DFT results

At the DFT (r2SCAN) level, cubic CsPbCl3 [Pm-3m] shows a volume of 36.1 A^3/atom. Experimentally, CsPbCl3 (Pm-3m) has a volume of 35.22 Å³/atom (diffraction). At the DFT (r2SCAN) level, hexagonal SrGe2 [P6/mmm] shows a density of states N(E) averaged over approximately EF ± 0.4 eV of 0.409 states/eV per atom. According to r2SCAN+D3(BJ), monoclinic SbAsS2I2 [P2_1/m] (m/n superlattice, m = 4, n = 4) (remark: doubtful) has a direction-averaged hole mass mh (harmonic mean) of 0.625 m0. According to PBE+D3(BJ), a free-standing 2D crystal of InSbSeTe2 (bilayer, parallel stacking, Te over In) (remark: doubtful) has a work function φ of 5.26 eV. According to LAK, trigonal Mg2Pt2TlHgSi2 [P3m1] (m/n superlattice, m = 1, n = 1) has a density of states N(E) averaged over approximately EF ± 0.4 eV of 0.289 states/eV per atom. At the DFT-PBEsol level, monoclinic CoPdPtNi2 [Pm] (m/n superlattice, m = 1, n = 1) shows a density of states N(E) averaged over approximately EF ± 0.4 eV of 1.315 states/eV per atom, a degree of spin polarisation around EF of -57.27 % and a largest single-site spin moment (m_max) of 1.836 Bohr magnetons. At the DFT-PBEsol level, Co6NiPd [Pmn21] (2 + 2 superlattice) shows a volume of 11.0 A^3/atom. According to PBE+D3(BJ), monoclinic TaSnS4 [P2/m] has a volumetric mass density of 5.555 g/cc, a mean nearest-neighbour distance of 2.487 Å, a lattice parameter a of 5.637 Å, a unit-cell edge length b of 3.510 Å, a c-axis lattice parameter of 6.465 Å and a β (conventional cell) of 90.98 °. According to rSCAN, orthorhombic Hf3Ta3Ti2 [Pmmm] (m/n superlattice, m = 1, n = 1) has a density of states N(E) averaged over approximately EF ± 0.4 eV of 1.486 states/eV per atom, a degree of spin polarisation around EF of 5.05 % and a largest single-site spin moment (m_max) of 1.035 Bohr magnetons. According to PET-OMat-S (machine-learned potential), orthorhombic CsRbAu2Te2 [Pmm2] (m/n superlattice, m = 1, n = 1) (remark: doubtful: it relaxed to a cell whose proportions differ from the given one's by over 8%) has a formation energy of -0.72 eV atom⁻¹. At the DFT-PBEsol level, hexagonal HfSiC2 [P6_3mc] shows a volume of 13.0 A^3/atom. At the MACE-MPA-0 (machine-learned potential) level, rhombohedral BiRuO3 [R3c] shows a Hill-averaged shear modulus GH of 36.33 GPa, a modulus of elasticity (Hill average) of 99.25 GPa, a stiffness matrix element C11 of 211.5 GPa, a stiffness matrix element C12 of 155.2 GPa, a stiffness matrix element C13 of 92.68 GPa and a stiffness matrix element C33 of 116.0 GPa. According to DFT-PBEsol, MnFePtNi [P4mm] has a density of states N(E) averaged over approximately EF ± 0.4 eV of 0.939 states/eV per atom, a degree of spin polarisation around EF of -26.11 % and a largest single-site spin moment (m_max) of 3.366 Bohr magnetons. At the GFN1-xTB (tight binding) level, rhombohedral ordered In0.75Ga0.25P [R3m] shows a volume of 25.3 A^3/atom. According to DFT-PBE, cubic HfO2 has a direction-averaged hole mass mh (harmonic mean) of 0.716 m0. At the DFT-PBE level, hexagonal WN [P6_3/mmc] shows a density of states N(E) averaged over approximately EF ± 0.4 eV of 0.425 states/eV per atom. According to PBE+D3(BJ), a sheet of InS (two layers, turned 180°, S over a hollow) has an interlayer binding energy of the bilayer of 0.285 J m-2. At the DFT-PBEsol level, trigonal ordered Al0.5Ga0.5N [P3m1] (m/n superlattice, m = 1, n = 1) shows a volume of 10.9 A^3/atom. At the PBE+D3 level, a free-standing 2D crystal of AsSbSe2Te (bilayer, parallel stacking, Se over As) (remark: doubtful) shows a calculated Eg^dir of 0.583 eV. At the optB86b-vdW level, Ti2V2Si3Pd [Pmmm] shows a density of states N(E) averaged over approximately EF ± 0.4 eV of 0.720 states/eV per atom. At the DFT (LDA) level, a free-standing 2D crystal of ScSbTe3 (180°-twisted bilayer, Te-on-Te stacking) (remark: doubtful) shows an ionization potential (IP) of 3.68 eV. At the hybrid DFT (HSE06) level, a free-standing 2D crystal of MoS2 (180°-twisted bilayer, S-on-S stacking) shows a calculated E_gap of 2.17 eV. At the rSCAN level, tetragonal Fe3Ni [P4/mmm] shows a density of states N(E) averaged over approximately EF ± 0.4 eV of 0.727 states/eV per atom, a degree of spin polarisation around EF of -62.82 % and a largest single-site spin moment (m_max) of 2.901 Bohr magnetons. At the DFT (r2SCAN) level, monoclinic Au3CuSn4 [P2/m] shows a volume of 21.9 A^3/atom. According to PBE+D2, hexagonal NbMoSe2S2 [P-6m2] (m/n superlattice, m = 2, n = 2) (remark: doubtful) has a density of states N(E) averaged over approximately EF ± 0.4 eV of 0.428 states/eV per atom. According to HSEsol, a free-standing 2D crystal of InSe has an ionization potential (IP) of 6.58 eV. According to DFT-PBEsol, monoclinic ordered MnAs0.5P0.5 [P2_1/c] (m/n superlattice, m = 2, n = 2) has a largest single-site spin moment (m_max) of 1.572 Bohr magnetons. At the hybrid DFT (HSE06) level, Pb4MnFeSe4Te2 [P3m1] (1 + 1 superlattice) shows a largest single-site spin moment (m_max) of 4.468 Bohr magnetons. At the SCAN level, cubic K2SeBr6 [Fm-3m] (remark: doubtful) shows a direction-averaged hole mass mh (harmonic mean) of 1.072 m0. According to DFT-PBEsol, monoclinic SnPtS4 [C2/m] (remark: doubtful: it includes the strain energy of another functional's geometry) has a formation energy of -0.45 eV atom⁻¹. According to DFT-PBEsol, cubic MgNb3 [Pm-3n] (remark: doubtful: the average over energy may be far from the value at the Fermi level itself, and can even change the other way) has a density of states N(E) averaged over approximately EF ± 0.4 eV of 1.375 states/eV per atom. At the DFT (LDA) level, a free-standing 2D crystal of CoCl2 (double layer, interlayer rotation 180°, Cl over a subsurface Cl site) shows a largest single-site spin moment (m_max) of 2.403 Bohr magnetons.